HSEsol gives Ca2CuO2Cl2 (space group I4/mmm) a calculated VBM–CBM gap of 0.00 eV. As measured, Ca2CuO2Cl2 (I4/mmm) has an optical gap of 2.04 eV (charge-transfer peak in steady-state reflectivity at room temperature). OFR2 predicts that a neutral Sb vacancy defect in CaSbSc (space group #129) (24 atoms per supercell) has a density of states within about 0.4 eV of the Fermi energy of 0.909 states/eV per atom. DFT (r2SCAN) predicts that a neutral Hg vacancy defect (site 2 of 2) in Cd₄Hg₂SSe₅ (space group #146) (24 atoms per supercell) has an avg. 1NN radial relaxation around the defect (+ outward, − inward) of -0.186 Å and a maximum host-atom displacement of 0.205 Å. hybrid DFT (HSE06) predicts that substitutional Au on the Pt site (next to 11 Pt and 1 Ti) in Pt₈Ti (space group #139) (12.5% Au-doped) has a density of states within about 0.4 eV of the Fermi energy of 0.602 states/eV per atom.